DFT results

Task: estimate the PBE result for Cr3Mo2Ge3C (P6_3/mcm).
Answer: net spin moment 0.43 μB per atom

Q: What does PBEsol give for ZrHfS4 (P2_1/m)?
A: The calculated density is 5.642 g/cm^3, the mean nearest-neighbour distance is 2.548 Å, the unit cell dimension a is 6.511 Å, the lattice constant b is 3.762 Å, the unit cell dimension c is 10.06 Å and the lattice angle β of the conventional cell is 108.1 °.

Q: What does r2SCAN give for Ga4Ru3 (C2/m)?
A: The electronic density of states near the Fermi level (within about 0.2 eV) is 0.699 states/eV per atom.

Q: What does GFN1-xTB (tight binding) give for SiGe (Ama2) (-1% uniaxial strain along [010])?
A: The strain energy is 0.558 meV/atom and the uniaxial tensile stress (negative in compression) is -0.764 GPa.

Q: What does PBE give for SnTiSr2O6 (I4/m) (uniaxially strained by +1% along [001])?
A: The strain energy is 0.825 meV/atom and the uniaxial tensile stress (negative in compression) is 2.134 GPa.

In experiments on AlN (P63mc), the Poisson's ratio is 0.245 (ceramic, hot pressed, nearly 100% dense), the longitudinal speed of sound is 10.4 km/s and the transverse speed of sound is 6.4 km/s (from the single-crystal elastic constants). In experiments on AlN (hexagonal, P63mc), the Debye temperature is 950 K (from elastic constants, from polycrystalline elastic constants).
Q: What does r2SCAN give for rock-salt AlN?
A: The polycrystalline Poisson's ratio ν (Hill average) is 0.161, the vL (polycrystal) is 12.06 km s⁻¹, the polycrystalline shear wave velocity is 7.665 km s⁻¹ and the Debye temperature (elastic) is 1244 K.

Task: estimate the MS2 result for VTaO5 (P2/m) (at the lattice parameters of TaNbO5) (remark: doubtful: the gap is so narrow that the bands may be inverted).
Answer: orientationally averaged effective hole mass (harmonic average) 1.763 m_e

Task: estimate the MACE-MPA-0 (machine-learned potential) result for AlBi2LaO6 (R3).
Answer: frequency of the lowest Γ-point optical mode (negative values denote imaginary frequencies) 69.50 cm-1

Q: What does SevenNet-l3i5 (machine-learned potential) give for Ga7Sb2As5 (R3m) (remark: without LO-TO splitting)?
A: The ω_max(Γ) is 232 cm-1.

Task: estimate the PBEsol result for MoCrN2 (Pmm2) ((001) biaxial strain, ε = -1%).
Answer: electronic density of states near the Fermi level (within about 0.2 eV) 0.627 states/eV per atom and mean Fermi velocity ⟨vF⟩ 3.480 10⁵ m/s

Task: estimate the TPSS result for TiAl3-type Pd3Ta.
Answer: calculated energy gap 0.00 eV

Task: estimate the PBEsol result for LaHfNO2 (I212121).
Answer: formation energy from the elements -2.96 eV atom⁻¹

Task: estimate the PET-OMat-S (machine-learned potential) result for Al2YLaO6 (I-42m) (uniaxial strain ∥ [100]: +1.6%, transverse dimensions constant).
Answer: strain energy 2.740 meV/atom and uniaxial tensile stress (negative in compression) 4.982 GPa

Task: estimate the PBE result for PdRb2Cl4 (P4/mmm).
Answer: mean atomic volume 34.1 Å³/atom

Task: estimate the PBEsol result for Sn7Si (P3m1) ((10-10) biaxial strain, ε = +0.75%).
Answer: mean atomic volume 33.3 Å³/atom

Q: What does LDA give for MoK3F6 (Fm-3m)?
A: The highest spin moment of any atom is 2.357 μ_B.